cubic aluminium nitride (F$\bar{4}$3m, No. 216) by DFT-PBE => static k value 9 [expt.: AlN (F-43m): static permittivity 8.07 (film, from the ellipsometric dielectric function)]
VScSr$_2$O$_6$ (I4/m, No. 87) by DFT-PBEsol => static k value 135
ScIn2GaO6 (P-6m2) by DFT-PBE => static k value 15
Ta$_2$InLuO$_8$ (P2, No. 3) by DFT-r2SCAN => static k value 18
ZnMgSe$_2$ (P3m1, No. 156) by DFT-PBEsol => static k value 9
Bi$_3$SbO$_4$Br$_4$ (I4mm, No. 107) by PBE+D3(BJ) => static k value 55
AlGaInYN$_4$ (Cm, No. 8) by DFT-PBEsol => static k value 12
Zn$_2$MgSi$_3$N$_6$ (P31m, No. 157) by DFT-PBE (remark: doubtful) => static k value 10
Hf$_3$CeO$_8$ (Pm$\bar{3}$m, No. 221) by DFT-PBEsol => static k value 37
AlGaN$_2$ (Pmn2$_1$, No. 31) by DFT-PBEsol => static k value 9
rhombohedral lanthanum aluminium oxide by DFT-PBE => static k value 29 [expt.: static permittivity 23.7 (rhombohedral, polycrystal, orientational average, capacitance)]
Na$_4$RbCsB$_2$O$_6$ (Pmm2, No. 25) by DFT-PBE => static k value 8
zinc-blende gallium mononitride by DFT-PBE => static k value 11 [expt.: static permittivity 9.4 (zincblende, 300 K)]
Y$_2$GaScN$_4$ (Pm, No. 6) by DFT-PBEsol => static k value 15
Hf3ZrO8 (P-42m) by DFT-PBEsol => static k value 61
Mg2AlNbO6 (R3) by DFT-PBE => static k value 16